First-principles data

With optB88-vdW, we obtain for CdCl2 (cadmium(II) chloride) (R-3m) a unit-cell edge length a of 3.867 Å and a c-axis lattice parameter of 17.469 Å. When CdCl2 (R-3m) is measured, a = 3.854 Å (CdCl2 type). With GGA-PBE, we obtain for BaSi2O5 (barium disilicate) (Pnma) a unit-cell edge length a of 13.661 Å, a lattice parameter b of 7.779 Å and a c-axis lattice parameter of 4.704 Å. As measured, it has a = 13.53, b = 7.69, c = 4.63 Å (diffraction, on the paper's own axes). Calculations on LaNi (Cmcm) with AM05 yield a unit-cell edge length a of 3.782 Å, a lattice parameter b of 10.678 Å and a c-axis lattice parameter of 4.306 Å. As measured, it has a = 3.907, b = 10.81, c = 4.396 Å (on the paper's own axes). With optB88-vdW, we obtain for alpha-boron suboxide a unit-cell edge length a of 5.390 Å and a c-axis lattice parameter of 12.300 Å. In experiments on it, a = 5.37, c = 12.31 Å (rhombohedral, hexagonal axes). Calculations on YNi2B2C (yttrium nickel borocarbide) (I4/mmm) with PBE0 yield a unit-cell edge length a of 3.542 Å and a c-axis lattice parameter of 10.162 Å. Experiment gives it a = 3.533 Å (diffraction). Calculations on NaCl-type calcium selenide with optB88-vdW yield a unit-cell edge length a of 5.918 Å. In the lab, CaSe (Fm-3m) shows a = 5.92 Å (cF8). With GGA-PBEsol, we obtain for low-temperature germanium(IV) sulfide (Fdd2) a unit-cell edge length a of 11.580 Å, a lattice parameter b of 22.511 Å and a c-axis lattice parameter of 7.196 Å. As measured, it has a = 11.66, b = 22.34, c = 6.86 Å (diffraction, on the paper's own axes). Calculations on intermetallic Ni2TiIn (Fm-3m) with HSEsol yield a unit-cell edge length a of 6.002 Å. Measurements on it find a = 6.099 Å (Cu2MnAl type). Calculations on NaB3O5 (sodium triborate) (P2_1/c) with BEEF-vdW yield a unit-cell edge length a of 9.143 Å, a lattice parameter b of 11.154 Å, a c-axis lattice parameter of 12.194 Å and an angle between the a and c axes of 90.78 °. With GGA-PBE, we obtain for BaH2 (barium hydride) (Pnma) a unit-cell edge length a of 6.822 Å and a lattice parameter b of 4.157 Å. When BaH2 (Pnma) is measured, a = 6.782, b = 4.16, c = 7.843 Å (orthorhombic cotunnite-type, 298 K, Pnma setting, neutron powder diffraction, on the paper's own axes). With revTPSS, we obtain for Zn2PN3 (Cmc21) a unit-cell edge length a of 9.355 Å, a lattice parameter b of 5.475 Å and a c-axis lattice parameter of 4.940 Å. In experiments on Zn2PN3 (Cmc21), a = 9.378, b = 5.477, c = 4.924 Å (powder X-ray diffraction, on the paper's own axes). Calculations on L21 SnTiPd2 with r²SCAN yield a unit-cell edge length a of 6.421 Å. Measurements on it find a = 6.335 Å (cubic MnCu2Al-type full Heusler, 300 K, powder XRD).